Formula	Symmetry	Case	Functional	Remark	Result	experiment
delta-tungsten mononitride	-	(0001)-plane biaxial strain: +2%	DFT (PBEsol)	doubtful: the k-mesh, or the interpolation on it, may be too coarse	DOS within ~0.2 eV of EF 0.494 states/eV per atom	-
TiWO5	I4mm	-	DFT (PBEsol)	doubtful	harmonic mean of the directional hole effective masses 1.400 m_0	-
SnGeS4	-	sheet	DFT (PBE)	-	ionisation energy 6.56 eV	-
AlSb	F-43m	+0.8% biaxial strain in the (001) plane	TPSS	-	calculated lowest direct band-gap energy E_dir 1.534 eV	unstrained AlSb (F-43m): smallest direct gap 2.22 eV
Li2NF	P-6m2	at 10 GPa	revPBE	-	DOS within ~0.2 eV of EF 0.095 states/eV per atom	-
L10 NiFe	P4/mmm	+0.75% uniaxial strain along [001]	DFT (PBE)	-	a-axis lattice constant 2.509 angstrom; unit-cell parameter c 3.602 angstrom; density 8.385 g cm⁻³; average nearest-neighbor distance 2.509 angstrom; minimum first-shell distance around Ni 2.509 angstrom; first-shell Ni bond distance (max.) 2.528 angstrom	unstrained NiFe (tetrataenite, P4/mmm): a = 2.533, c = 3.582 Å (X-ray diffraction), density 8.275 g/cm³ (calculated from cell)
TiMoN2	P3m1	(0001)-plane biaxial strain: +2.4%	DFT (PBE)	-	DOS within ~0.4 eV of EF 0.478 states/eV per atom; ΔE vs. the undeformed cell 17.69 meV/atom; average in-plane stress (tensile positive) 11.70 GPa	-
CsSb4F13	I-4	-	DFT (PBEsol)	doubtful	atomic volume 17.0 A^3/atom	CsSb4F13 (I4/m): volume 17.51 Å³/atom (diffraction)